C6H5Cl3Se (P-1): theory against experiment

### Volume
| source | value | notes |
|---|---|---|
| r2SCAN+rVV10 | 13.46 Å³/atom | calculated |
| lab | 13.81 Å³/atom | 203 K, diffraction |